Calculations on Ge incorporated on the Ga sublattice (GeGa) (11-fold site) in Ti₂RhGa₃ [#194] (on 1 of 18 sublattice sites) with HISS yield a density of states N(E) averaged over approximately E_F ± 0.4 eV of 0.360 states/eV per atom. With r2SCAN, we obtain for the (100) surface of SnHg3Se4 [I-42m] (12.5 Å film) a mean NN distance of 2.563 Å, a film thickness (nucleus to nucleus) of 11.85 Å and a minimum interatomic distance of 2.463 Å. Calculations on a neutral La vacancy (VLa) (8-fold site) in La₈SiBi₅ [#82] (28-atom supercell, referenced to the pure elements) with BEEF-vdW (remark: doubtful: it includes the strain energy of another functional's geometry) yield an E_f of 1.73 eV. Calculations on a neutral Yb vacancy (VYb) in YbMn₂Ge₂ [#139] (25-atom supercell) with r2SCAN (remark: 4f moments left out) yield a density of states N(E) averaged over approximately E_F ± 0.4 eV of 0.522 states/eV per atom, a spin polarization around the Fermi energy of -28.13 %, a total spin moment m_s of the cell of 24.69 Bohr magnetons and a largest atomic spin magnetic moment of 2.800 Bohr magnetons. Calculations on the (11-20) surface of TaNiSi [R-3m] (3.9 Å film) with r2SCAN+rVV10 yield a surface energy of 2.34 J/m^2. With r2SCAN, we obtain for Ni incorporated on the Rh sublattice (NiRh) in ScRhCuAl [#216] (on 1 of 8 sublattice sites) an a of 6.182 Å, an average distance from the dopant site to its 8 nearest neighbors of 2.645 Å and a ΔV_atom/V_atom of -0.638 %. With PBEsol, we obtain for the (100) face of ordered In₀.₈Ga₀.₂As₀.₄Sb₀.₆ [#44] (slab thickness = 4.4 Å) an ionization potential (IP) of 4.85 eV. Calculations on Zn incorporated on the Tl sublattice (ZnTl) in NaSr₂TlCl₆ [#146] (on 1 of 4 sublattice sites) with r2SCAN+rVV10 yield a total spin moment m_s of the cell of 1 Bohr magnetons and a largest atomic spin magnetic moment of 0.408 Bohr magnetons. With AM05, we obtain for Re substituting for Ta in α-Ta2C [P-3m1] (1 in 18) a density of states N(E) averaged over approximately E_F ± 0.4 eV of 0.316 states/eV per atom. Calculations on the (110) face of CrIr₅ [#123] (slab thickness = 5.7 Å) with PBEsol (remark: doubtful) yield a magnetization M of 0.13 μ_B/atom. Calculations on neutral W on the Al site (WAl) (next to 9 Al and 3 W) in WAl₅ [#2] (W-rich case, periodic cell with 36 atoms) with PET-OMAD-S (machine-learned potential) yield an E_f of 0.69 eV. Calculations on TaRu₃ [#166] with r2SCAN+SOC yield a volume of 14.5 Å^3/atom. With GW (G0W0@r2SCAN), we obtain for Ga2Te5 [I4/m] a computed largest energy gap near the Fermi level of 1.728 eV and a computed ε(lowest unoccupied) − ε(highest occupied) of 1.728 eV. Measurements on Ga2Te5 (I4/m) find a smallest direct gap of 1.36 eV (film, optical absorption corrected for scattering). With BEEF-vdW, we obtain for Lu incorporated on the Pt sublattice (LuPt) in PtAg₃ [#221] (on 1 of 8 sublattice sites) (remark: doubtful: it includes the strain energy of another functional's geometry) a ΔE_sub of -0.52 eV. With PBEsol, we obtain for LaYMg₄Cd₂ [#123] a density of states N(E) averaged over approximately E_F ± 0.4 eV of 0.439 states/eV per atom, a modulus of rigidity (Hill average) of 28.00 GPa, a Hill-averaged Young's modulus of 70.05 GPa, a C11 of 90.26 GPa, a C12 of 17.31 GPa and a C13 of 33.84 GPa. Calculations on the (110) face of ZrWO₄ [#141] (slab thickness = 3.5 Å) with HSE06 (remark: doubtful) yield a computed energy band gap of 0.22 eV. Calculations on the (10-10) face of YbCuBi [#186] (slab thickness = 15.9 Å) with r2SCAN yield a mean NN distance of 2.785 Å, a film thickness (nucleus to nucleus) of 14.89 Å and a minimum interatomic distance of 2.637 Å. With MACE-MPA-0 (machine-learned potential), we obtain for B₃AlNAs₂P [#38] an isotropic aggregate V_S of 3.844 km/s and a Debye characteristic temperature from elastic data of 545.9 K. With PBEsol, we obtain for the (100) face of FeRh₂Pt [#119] (slab thickness = 5.7 Å) a density of states N(E) averaged over approximately E_F ± 0.2 eV of 1.523 states/eV per atom, a spin polarization around the Fermi energy of 0.45 % and a largest atomic spin magnetic moment of 3.096 Bohr magnetons. With MACE-MPA-0+D3(BJ) (machine-learned potential), we obtain for a sheet of Pt3Sn2SeS9 [Cm] (1 layer) a formation enthalpy of -0.36 eV atom⁻¹. With HSE06, we obtain for Al incorporated on the Hg sublattice (AlHg) in Ag₂HgI₄ [#111] (on 1 of 4 sublattice sites) a ΔE_sub of 0.02 eV. With PET-OMAD-S (machine-learned potential), we obtain for Hf2Nb2CN2 [Imm2] a formation enthalpy of -1.24 eV atom⁻¹. Calculations on Sb incorporated on the Si sublattice (SbSi) (site 1 of 2) in CuInSi₂O₆ [#146] (on 1 of 8 sublattice sites) with PBEsol (remark: doubtful: two programs disagree under PBEsol) yield a ΔE_sub of 5.36 eV. With LDA, we obtain for Sr₃Cu₂AgZn₃ [#190] (remark: doubtful: it includes the strain energy of another functional's geometry) a formation enthalpy of -0.08 eV atom⁻¹.